First-principles data

NaLiBi2Te4 in Pmma, #51, 2 + 2 superlattice | r²SCAN (remark: doubtful: differences from other cells or methods may come from unequal k-meshes, smearings or other settings) | electron effective mass 0.07 m_e
HfSTe, sheet, two layers, parallel, S over a hollow | LDA (VWN) | density of states within about 0.2 eV of the Fermi level 0.356 states/eV per atom
ordered Mg2Si0.5Ge0.5 in P4/nmm, #129, 2 + 2 superlattice | PET-MAD-S 1.6 (machine-learned potential) | shear modulus (Hill average) 47.54 GPa | Young's modulus (Hill average) 112.1 GPa | Poisson's ratio (Hill average) 0.179 | longitudinal speed of sound in a polycrystal 6.878 km/s | transverse speed of sound in a polycrystal 4.300 km/s | elastic Debye temperature 508.7 K
Y2Ir2MgAl in Pmma, #51, 2 + 2 superlattice | rev-vdW-DF2 | density of states within about 0.4 eV of the Fermi level 0.647 states/eV per atom
Hf2Zn in I4/mmm, #139 | LDA (remark: doubtful: it includes the strain energy of another functional's geometry) | formation energy -0.15 eV/atom
BaSrCuO2Te in P4/mmm, #123, 2 + 2 superlattice | PBE | volume 21.6 Å³/atom
CaPbCl4 in R-3m, #166, 1 + 1 superlattice | PBEsol | formation energy -1.80 eV/atom
In6N2P2SbAs in P3m1, #156, 1 + 1 superlattice | PBE+D3(BJ) | theoretical band gap 0.00 eV
BaCaZrNbO6 in Cm, 1 + 1 superlattice | LDA (remark: doubtful: it includes the strain energy of another functional's geometry) | formation energy -3.37 eV/atom
B2 CuPd, 1 + 1 superlattice | vdW-DF-cx (remark: doubtful) | density of states within about 0.4 eV of the Fermi level 0.611 states/eV per atom
Sb2SSeI2 in Pmn21, #31 | mBJ | electron effective mass 0.39 m_e
BiInSeTe2, sheet, two layers, turned 180°, Te over Se | LDA (remark: doubtful) | electron affinity 5.33 eV
TaWGeSi3 in Cm, #8 | r²SCAN | volume 14.4 Å³/atom
MoWGe2Si2 in C2/m, #12, 2 + 2 superlattice | PET-OMat-S (machine-learned potential) | volume 14.5 Å³/atom
ordered RhSi0.5Ge0.5 in P21/c, #14, 2 + 2 superlattice | SevenNet-0 (machine-learned potential) | bulk modulus 132 GPa
Mn2Cu2Cd2AlIn in P4mm, #99, 1 + 1 superlattice | r²SCAN | density of states within about 0.4 eV of the Fermi level 0.412 states/eV per atom | spin polarisation near the Fermi level -31.84 % | largest spin moment on one atom 3.566 μB
IrNi2Cu3 in P3m1, #156 | r²SCAN | density of states within about 0.4 eV of the Fermi level 0.779 states/eV per atom | spin polarisation near the Fermi level -31.85 % | largest spin moment on one atom 0.768 μB
Mn2CuCoSnGe in P-6m2, #187, 1 + 1 superlattice | PET-OMat-S (machine-learned potential) | shear modulus (Hill average) 34.29 GPa | Young's modulus (Hill average) 92.83 GPa | elastic constant C11 187.1 GPa | elastic constant C12 119.7 GPa | elastic constant C13 44.99 GPa | elastic constant C33 173.8 GPa
TiMoSe4 in P-6m2, #187 | GFN1-xTB (tight binding) (remark: doubtful: it relaxed to a cell whose proportions differ from the given one's by over 8%) | volume 19.8 Å³/atom
ZnCdHg2S4 in Pm, 2 + 2 superlattice | PW91 | electron effective mass 0.07 m_e
CsSnIBr2 in P4/mmm | PBE0@PBE | theoretical band gap 1.55 eV [measured: CsSnIBr2 (alloy, Pm-3m): band gap 1.65 eV (optical absorption onset)]
zirconium disulfide, sheet, two layers, parallel, S over a deeper S | LDA | ionization potential 6.72 eV
HfZrGeSiO8 in P2, #3, 2 + 2 superlattice | r²SCAN | formation energy -3.15 eV/atom
Co2PdPtNi2 in P3m1, #156, 2 + 2 superlattice | LDA (remark: doubtful: it includes the strain energy of another functional's geometry) | formation energy 0.08 eV/atom
AgCu2In in P4/mmm, #123 | MACE-MPA-0 (machine-learned potential) | formation energy 0.04 eV/atom
Pd2SnPtTe4 in Pm, 1 + 1 superlattice | LDA (remark: doubtful: it includes the strain energy of another functional's geometry) | formation energy -0.26 eV/atom
Cd2Hg2Zn2Se3S3 in Pm, #6, 1 + 1 superlattice | PBEsol | theoretical band gap 0.15 eV
Ti4Si2PbGe in Pmmm, #47, 2 + 2 superlattice | PBE | theoretical band gap 0.00 eV
TiWO4 in Cmmm, #65, 1 + 1 superlattice | PBE | mean distance from W to its 6 nearest neighbours 2.014 Å
MgZnSi2S6 in P1, #1, 1 + 1 superlattice | PBEsol | density 2.635 g/cm³ | mean distance to the nearest neighbour 2.149 Å | lattice constant a 6.060 Å | lattice constant b 6.231 Å | lattice constant c 6.503 Å | mean distance from Zn to its 4 nearest neighbours 2.342 Å
Sr2ZrTiO6 in P4/mmm, #123, 1 + 1 superlattice | PBEsol (remark: doubtful) | electron effective mass 0.66 m_e
Sn2Ge2SSe3 in Pm, #6, 2 + 2 superlattice | rev-vdW-DF2 | mean distance from Ge to its 3 nearest neighbours 2.592 Å | mean distance from Sn to its 3 nearest neighbours 2.758 Å